Computed values

La$_5$Mn$_2$B$_6$ (space group R$\bar{3}$m) by r2SCAN -> maximum sphere-projected spin moment 2.73 μB
Ca$_2$FeO$_3$Cl (space group P4/nmm) by r2SCAN+U -> maximum sphere-projected spin moment 3.77 μB [experiment: ordered moment = 3.89 μB (for Fe, 4 K, neutron powder diffraction)]
K$_3$Bi$_3$NpSe$_8$ (space group R$\bar{3}$m) by r2SCAN+rVV10 -> maximum sphere-projected spin moment 3.07 μB
LiFeP (space group P4/nmm) by r2SCAN -> maximum sphere-projected spin moment 2.37 μB